Computed values

CAM-B3LYP run on α-CaF2, +1.5% uniaxial deformation along [110], cell otherwise fixed finished: computed smallest direct gap = 12.76 eV [measured: unstrained CaF2 (Fm-3m): smallest direct gap 12.1 eV (far-UV reflectance)]
HSE06+D3(BJ) run on CCl2F2 (space group Fdd2) finished: computed smallest direct gap = 7.447 eV
HSE12s run on hexagonal perovskite BaNiO3, (10-10) biaxial strain, ε = -0.75% finished: computed smallest direct gap = 3.519 eV
DFT-LDA run on PbCl4 (space group I-42m) finished: computed smallest direct gap = 1.560 eV
HSE06 hybrid DFT run on Mo3S5Se (space group R3), on the lattice of Zr3S5Se finished: computed smallest direct gap = 1.296 eV
HSE06 hybrid DFT run on SrLa2Te2F4 (space group I4/mmm) finished: computed smallest direct gap = 1.365 eV
RS-DDH run on GaAl2P3 (space group Imm2), +3% biaxial strain in the (001) plane, other dimensions held finished: computed smallest direct gap = 2.659 eV
CAM-B3LYP run on CsNaMg2P2 (space group P4mm) finished: computed smallest direct gap = 4.575 eV
AK13 run on In2TeS (space group Pmn21), +2.4% uniaxial strain along [001], other dimensions held finished: computed smallest direct gap = 1.637 eV
HSE06 hybrid DFT run on Na2AcScSe4 (space group P2/m) finished: computed smallest direct gap = 2.604 eV
r2SCAN meta-GGA run on K3SbTe3 (space group R3m) finished: computed smallest direct gap = 1.205 eV
HSE06 hybrid DFT run on CaZn3SeTe3 (space group R3m), +0.8% biaxial strain in the (0001) plane finished: computed smallest direct gap = 2.210 eV